{"compound": "Ga₃SiCN₃", "space_group": "Pm, no. 6", "method": "HSE06", "calculated smallest direct band-gap energy Eg,dir [eV]": 3.85, "calculated E_gap with SO coupling [eV]": 3.84}
{"compound": "BaPO3F", "space_group": "P21/c", "method": "an estimate of Ce³⁺'s light (r²SCAN+U ΔSCF and a learned potential's force constants)", "estimated Stokes shift for trivalent cerium [eV]": 0.32, "predicted full width at half maximum of each of the two Ce³⁺ emission sub-bands at 300 K [meV]": 223}
{"compound": "Ag₃Pd", "space_group": "I4/mmm, no. 139", "method": "r2SCAN", "E_f [eV/atom]": -0.1}
{"compound": "AlHf₃B₈", "space_group": "P6/mmm, no. 191", "method": "r2SCAN", "density ρ [g/cm³]": 9.40, "signed distance to the hull of all other phases (positive above) [meV per atom]": 60, "cohesive energy [eV/atom]": 6.78}
{"compound": "lithium cadmium borate", "space_group": "P6̄, no. 174", "method": "r2SCAN", "surface oxygen vacancy formation energy [eV]": 3.55}
{"compound": "In₂Ti₄CO", "space_group": "P3̄m1, no. 164", "method": "r²SCAN+rVV10", "elastic shear modulus [GPa]": 87, "E [GPa]": 217}
{"compound": "Pd₂Mn(131)", "space_group": "Cmmm, no. 65", "method": "r2SCAN", "surface formation energy [J/m²]": 1.5}
{"compound": "Al₃Ag₂Ba(112̄1)", "space_group": "P6/mmm, no. 191", "method": "r2SCAN", "electron work function [eV]": 3.5}
{"compound": "MgZn2Te2S", "space_group": "Imm2", "method": "r²SCAN+rVV10", "elastic shear modulus [GPa]": 23, "E [GPa]": 59}
{"compound": "Ni₃Fe₂(112̄)", "space_group": "C2/m, no. 12", "method": "r2SCAN", "electron work function [eV]": 5.0}
{"compound": "InV2O5", "space_group": "Cmcm", "method": "r2SCAN", "E_f [eV/atom]": -2.4}
{"compound": "jadeite (NaAlSi2O6)", "space_group": "C2/c", "system": "(110) surface", "method": "r²SCAN+rVV10", "surface formation energy [J/m²]": 1.1}
{"compound": "Ag₂Mg₂Li", "space_group": "I4/mmm, no. 139", "method": "r2SCAN", "net magnetization [Bohr magnetons per atom]": 0.0}
{"compound": "zinc blende gallium bismide", "method": "RPA on RPBE's orbitals, for r²SCAN+rVV10's lowest face", "surface formation energy calculated within the random-phase approximation (RPA) [J/m²]": 0.53}
{"compound": "Ti₂SiN(101̄2)", "space_group": "P6₃/mmc, no. 194", "method": "r2SCAN", "surface formation energy [J/m²]": 2.1}
{"compound": "ordered Hf₀.₂₅Ti₀.₇₅(101̄1)", "space_group": "P6/mmm, no. 191", "method": "r²SCAN+rVV10", "electron work function [eV]": 3.8}